FeVO3 (space group No. 194) was studied in r²SCAN+rVV10, where its mean atomic volume equals 10 Å³/atom. RbMgNbO4 (space group No. 11) was studied in r²SCAN+rVV10, where its mean atomic volume equals 15 Å³/atom. ThCo4Sn (space group No. 216) was studied in r2SCAN, where its mean atomic volume equals 16 Å³/atom. Within HSEsol, ordered CdTe0.5S0.5 (space group No. 33) is found to have a mean atomic volume of 29 Å³/atom. EuTa2O6 (space group No. 12) was studied in PBE, where its mean atomic volume equals 15 Å³/atom. In experiments on EuTa2O6 (Pmmm), the volume is 13.02 Å³/atom (diffraction). Within r2SCAN, FeAl2O4 (space group Fd-3m) is found to have a mean atomic volume of 10 Å³/atom. Measurements on it find a volume of 9.69 Å³/atom (diffraction). RhGe3BAs4 (space group No. 1) was studied in r2SCAN, where its mean atomic volume equals 18 Å³/atom. Mn3Ni4Al (space group No. 123) was studied in r2SCAN, where its mean atomic volume equals 12 Å³/atom.